Computed values

* SnPtO4 in P2/m: DFT-r2SCAN compression modulus 209 GPa
* tetragonal strontium sulphate (SrSO$_{4}$) in I4$_{1}$/amd: DFT-r2SCAN (remark: without LO-TO splitting) highest optical phonon frequency at Γ 1106 cm-1 [measured: SrSO4 (Pnma): highest zone-centre phonon 1190 cm⁻¹ (295 K, Raman spectroscopy)]